## bcc Nb, under 6 GPa
SevenNet-l3i5 (machine-learned potential) results
average volume per atom: 18 Å³ per atom
expt.: Nb (Im-3m) at ambient pressure: volume 18.56 Å³/atom (diffraction)

## HfTiV2O8 (Cm)
DFT-PBE results
net magnetization: 0.2 μ_B/atom

## HgZnSeTe (R3m), (10-10) biaxial strain, ε∥ = -3%, ε⊥ = 0
SevenNet-l3i5 (machine-learned potential) results
elastic strain energy: 16.66 meV atom⁻¹
mean in-plane stress σ∥ (positive = tensile): -3.138 GPa

## InGaAl8P10 (Cm), in the InGaAl8As10 lattice
PBE+D3(BJ) results
computed band-gap energy: 1.5 eV

## CoNi3Si8 (Pm-3m), under biaxial strain of -1.5% in the (111) plane
GFN1-xTB (tight binding) results
average volume per atom: 14 Å³ per atom

## spinel Sn3N4
DFT-PBEsol results
average volume per atom: 13 Å³ per atom

## TiSiC2 (P63mc)
PW91 results
computed band-gap energy: 1.0 eV

## CuAu-ordered InGaSb2, shear strain of +3.6% between the [100] and [001] directions
DFT-r2SCAN results
average nearest-neighbor distance: 2.705 Å
minimum first-shell coordination distance d_min of Ga: 2.669 Å
longest Ga bond length in the first coordination shell: 2.707 Å

## olivine LiFeAsO4
DFT-PBEsol results
mass density: 4.336 g/cm³
average nearest-neighbor distance: 1.826 Å
lattice parameter a: 10.49 Å
unit-cell edge length b: 6.019 Å
unit-cell parameter c: 4.894 Å
⟨dNN⟩ (As site, 4-fold coordination): 1.743 Å

## HfNbGe2Si2 (C2)
DFT-PBEsol results
density of states N(E) averaged over approximately EF ± 0.2 eV: 0.283 states/eV per atom

## Al3PAs2 (P3m1)
revPBE+D3(BJ) results
elastic stiffness coefficient c13: 41.98 GPa
elastic stiffness coefficient c33: 161.9 GPa
elastic stiffness coefficient c44: 39.54 GPa
isotropic Poisson ratio (VRH): 0.267
theoretical Vickers hardness (Hv, empirical model): 6.811 GPa
aggregate compressional wave velocity VP: 6.466 km s⁻¹

## CdBeH2F2 (Cmmm)
rev-vdW-DF2 results
average volume per atom: 12 Å³ per atom

## Ge3Si (P-3m1), under uniaxial strain of +1.6% in the [0001] direction, other dimensions fixed
Tersoff (force field) results
frequency of the lowest Γ-point optical mode (negative values denote imaginary frequencies): 79.08 cm^-1

## GaNO4 (I-4)
DFT (LDA) results
B0: 61 GPa

## InGaAl2O6 (Cm)
DFT-PBEsol results
mh* (harmonic average over directions): 3.550 mₑ

## LaBiScAlO6 (P4/n)
DFT-PBEsol results
relative energy E_rel (reference: I-4 ordering): 3.826 meV atom⁻¹

## BaCaNb2O6 (P4/mmm), +1.5% biaxial strain in the (110) plane, other dimensions held
DFT-PBEsol results
density of states N(E) averaged over approximately EF ± 0.2 eV: 0.258 states/eV per atom
elastic strain energy: 6.914 meV atom⁻¹
mean in-plane stress σ∥ (positive = tensile): 5.878 GPa

## Ruddlesden-Popper Sr3Fe2O6 (I4/mmm), (110) biaxial strain, ε∥ = +2.4%, ε⊥ = 0
rigid-ion Morse (force field) results
elastic strain energy: 12.45 meV atom⁻¹
mean in-plane stress σ∥ (positive = tensile): 5.617 GPa

## Zn3STe2 (P3m1)
PET-OMAD-S+D3(BJ) (machine-learned potential) results
B0: 60 GPa

## AlBN2 (P-3m1), under 1 GPa
SevenNet-0+D3(BJ) (machine-learned potential) results
average volume per atom: 11 Å³ per atom

## RuCo3Si8 (C2/m)
DFT-PBE results
ΔHf: -0.4 eV atom⁻¹

## Ga2AlAs3 (I-4m2)
DFT-PBE results
remark: doubtful: it includes the strain energy of another functional's geometry
total energy minus that of the P-4m2 configuration in which 44% of pairs are unlike: 0.022 meV atom⁻¹

## IrNi3Si4 (Pm), under biaxial strain of -0.75% in the (010) plane
GFN1-xTB (tight binding) results
remark: doubtful: it relaxed to a cell whose proportions differ from the given one's by over 8%
average volume per atom: 14 Å³ per atom

## Mg2LiPd3In2 (P-4m2)
DFT-PBE results
ΔHf: -0.6 eV atom⁻¹

## In2TeSe (R3m), under 2 GPa
PET-OMat-S+D3(BJ) (machine-learned potential) results
average volume per atom: 30 Å³ per atom

## NaLaTi2O6 (P4/mmm), shear strain of +1.8% between the [100] and [001] directions
DFT-PBEsol results
computed band-gap energy: 1.9 eV

## NbWN2Cl2 (Cm)
r2SCAN+rVV10 results
density of states N(E) averaged over approximately EF ± 0.2 eV: 0.263 states/eV per atom

## Pb2HfSnO6 (P4/mmm), under 8 GPa
SevenNet-l3i5 (machine-learned potential) results
average volume per atom: 14 Å³ per atom

## In4P2AsSb (P-4m2), under biaxial strain of +1.5% in the (001) plane
PW91 results
average volume per atom: 30 Å³ per atom

## In5AlAs6 (P-4m2), at 6 GPa
HSE06@PBE results
computed band-gap energy: 1.1 eV

## SrH2 (Fm-3m)
SevenNet-0 (machine-learned potential) results
ΔHf: -0.6 eV atom⁻¹
expt.: SrH2 (α, PbCl2 type, Pnma): formation enthalpy -177 kJ/mol (298 K)

## MgBe2As2 (P-3m1)
DFT (LDA) results
lattice parameter a: 3.736 Å
unit-cell parameter c: 6.343 Å
mass density: 4.162 g/cm³
average nearest-neighbor distance: 2.363 Å
expt.: a = 3.781 Å (Guinier powder X-ray diffraction)